Compound  Space group  Case  Theory  Volume [Å³/atom]  experimental value
Al1 Ga5 N6  P31m, No. 157  -  GFN1-xTB (tight binding)  12.8  -
Li  Im-3m, No. 229  started as I-43d  r²SCAN  21.2  volume 21.61 Å³/atom (293 K, diffraction)